With PBEsol, we obtain for RhAu$_2$Zn$_4$ [I4/mmm, tetragonal] a bulk modulus of 138 GPa.

Calculations on MoRu3Si4 [R3] with HSE06 yield a bulk modulus of 237 GPa.

Calculations on NaAlSnTe$_4$ [I$\bar{4}$, tetragonal] with PET-OMat-S (machine-learned potential) yield a bulk modulus of 14 GPa.

Calculations on SrCa$_3$S$_4$ [P4/mmm, tetragonal] with HSE06 yield a bulk modulus of 57 GPa.

Calculations on CuAuSn [F$\bar{4}$3m, cubic] with r2SCAN yield a bulk modulus of 100 GPa.

With PBEsol, we obtain for Mg$_4$SnSiO$_8$ [F$\bar{4}$3m, cubic] a bulk modulus of 158 GPa.

Calculations on CaPdNiP2 [I-4m2] with PET-OMat-S (machine-learned potential) yield a bulk modulus of 112 GPa.

With r2SCAN, we obtain for InGa$_3$Al$_4$As$_8$ [R3m, rhombohedral] a bulk modulus of 72 GPa.

Calculations on YGaAl$_2$ [P4/mmm, tetragonal] with PBEsol yield a bulk modulus of 78 GPa.

With MACE-MPA-0 (machine-learned potential), we obtain for Cu$_3$Ir$_4$Ge$_2$ [P$\bar{3}$m1, trigonal] a bulk modulus of 239 GPa.

Calculations on HfTi3C2N2 [P4/mmm] with SevenNet-0 (machine-learned potential) yield a bulk modulus of 247 GPa.

With PBEsol, we obtain for WV$_3$N$_4$ [Cmm2, orthorhombic] a bulk modulus of 374 GPa.

With PET-MAD-S 1.6 (machine-learned potential), we obtain for Mg$_2$Sc$_2$Ag$_3$ [R$\bar{3}$m, rhombohedral] a bulk modulus of 56 GPa.

Calculations on PbGe$_3$ [C2/m, monoclinic] with LDA yield a bulk modulus of 57 GPa.

Calculations on Y$_6$Al$_2$N [Fm$\bar{3}$m, cubic] with PBEsol yield a bulk modulus of 66 GPa.

Calculations on HfRu$_2$Ge [P4/mmm, tetragonal] with PET-OMAD-S (machine-learned potential) yield a bulk modulus of 218 GPa.

Calculations on AlAsO4 [Cmmm] with PBEsol yield a bulk modulus of 221 GPa. In the lab, AlAsO4 (low-quartz type, P3121) shows a bulk modulus of 36 GPa (single crystal, single-crystal X-ray diffraction in diamond-anvil cell).

With SevenNet-0 (machine-learned potential), we obtain for In$_4$Al$_3$GaO$_{12}$ [P$\bar{1}$, triclinic] a bulk modulus of 172 GPa.

Calculations on AlBAsSb [R3m] with SevenNet-0 (machine-learned potential) (remark: doubtful: it relaxed to a cell whose proportions differ from the given one's by over 8%) yield a bulk modulus of 70 GPa.

With PBEsol, we obtain for BaMgZn$_2$ [Amm2, orthorhombic] a bulk modulus of 27 GPa.

Calculations on Ga$_2$Al$_2$PSb$_3$ [Fmm2, orthorhombic] with revPBE0+SOC yield a bulk modulus of 60 GPa.

Calculations on In5Al2As7 [R3m] with PBEsol yield a bulk modulus of 59 GPa.

Calculations on BeCd$_2$STe$_2$ [I$\bar{4}$m2, tetragonal] with PET-OMAD-S (machine-learned potential) yield a bulk modulus of 51 GPa.

Calculations on TiPb2O6 [P-31m] with PBEsol yield a bulk modulus of 168 GPa.

With PET-OMat-S (machine-learned potential), we obtain for CoSnSb [F$\bar{4}$3m, cubic] a bulk modulus of 87 GPa.

With PET-OMat-S (machine-learned potential), we obtain for In$_2$AlP$_2$N [Cm, monoclinic] a bulk modulus of 81 GPa.

Calculations on eta-Ti$_3$N$_2$ with SevenNet-0 (machine-learned potential) yield a bulk modulus of 165 GPa.

Calculations on Ba$_4$Ga$_4$Al$_3$Si [I$\bar{4}$2m, tetragonal] with PBEsol yield a bulk modulus of 28 GPa.

Calculations on PdInSn [P6$_3$mc, hexagonal] with PET-OMat-S (machine-learned potential) yield a bulk modulus of 62 GPa.

With PBEsol, we obtain for AuCu$_4$ [I4/m, tetragonal] a bulk modulus of 170 GPa.

Calculations on MnCo2CuN [P4/mmm] with PET-OMat-S (machine-learned potential) yield a bulk modulus of 135 GPa.

With PET-OMat-S (machine-learned potential), we obtain for Sr$_2$CuAl [R3m, rhombohedral] a bulk modulus of 26 GPa.